Simulation summary

At the LDA level, ordered In0.25Ga0.25Al0.5N (Cm) shows a calculated band-gap energy of 1.8 eV.
At the LDA level, Zn3PI3 (Pm) (uniaxial [100] strain of -1.2%) shows an E_strained − E_unstrained of 0.876 meV/atom and a σ (uniaxial, tension positive) of -0.834 GPa.
At the HSE06 level, Ti6PtGa (Pm-3) (remark: doubtful: it includes the strain energy of another functional's geometry) shows a formation energy per atom of -0.5 eV atom⁻¹.
At the CHGNet 0.3.0 (machine-learned potential) level, WO3 (Pm-3m) (under +2.25% shear between [001] and [110]) shows a lowest q = 0 optical phonon frequency ν_opt (minus sign if imaginary) of -176.9 cm-1.
According to PBEsol, MgScPt (I4mm) has a formation energy per atom of -0.8 eV atom⁻¹.
At the HSE06 level, LiScPtSn (F-43m) (+1% biaxial strain in the (001) plane) shows a calculated lowest direct band-gap energy E_dir of 1.717 eV.
According to PBEsol, ordered Hf0.5Zr0.5RuSn (P-4m2) has a mean atomic volume of 21 Å³ per atom.
According to PBEsol, zinc-blende CuO has a mean atomic volume of 11 Å³ per atom. In the lab, CuO (C2/c) shows a volume of 10.13 Å³/atom (diffraction).